DFT results

crystal, symmetry, method, remark, result, expt.
KLaTi2O6, Imm2, r2SCAN meta-GGA, -, E_form -3.36 eV atom⁻¹, -
CaNP, P21/m, PET-OMAD-S (machine-learned potential), without LO-TO splitting, highest-frequency Γ mode without LO–TO splitting 960 cm^-1, -
CaInN, P4/nmm, HSE06 hybrid DFT, -, minimum optical phonon frequency ω_min at the Γ point (imaginary modes negative) 101.4 cm^-1, -
As2SnZn, R3m, DFT-LDA, -, density of electronic states g(E) within roughly 0.2 eV on either side of the Fermi level 0.068 states/eV per atom, -
Ca2HfPSb3Zr, Pm, PET-MAD-S 1.6 (machine-learned potential), -, V/N 26.2 Å³/atom, -
As2O6Sr, P-31m, SG4, -, V/N 12.6 Å³/atom, -
F6Na2Ti, P-31m, HSE06 hybrid DFT, -, computed band gap 7.26 eV, -
CaO, F-43m, r²SCAN-L, -, V/N 17.7 Å³/atom, "CaO (Fm-3m): volume 13.97 Å³/atom (293 K, diffraction)"
Cd5S4Se2Zn, Cm, DFT (PBEsol), -, aggregate shear-wave velocity VS 1.889 km/s; elastic-constant Debye temperature TD 217.1 K, -
AlRh2W, P4/mmm, r2SCAN meta-GGA, -, "Drude plasma energy ħω_p averaged over directions 5.356 eV; bare in-plane plasma frequency ωp,ab 5.392 eV; c-axis Drude plasma frequency 5.282 eV; orientation-averaged ρλ product 13.94 10⁻¹⁶ Ω m²; bulk resistivity × MFP, basal plane 13.47 10⁻¹⁶ Ω m²; c-axis resistivity–mean free path product 14.99 10⁻¹⁶ Ω m²", -
Pt6Ge2Si, P-62m, MACE-MPA-0 (machine-learned potential), without LO-TO splitting, highest-frequency Γ mode without LO–TO splitting 296 cm^-1, -
AsNO, P32, MACE-MPA-0 (machine-learned potential), -, V/N 14.7 Å³/atom, -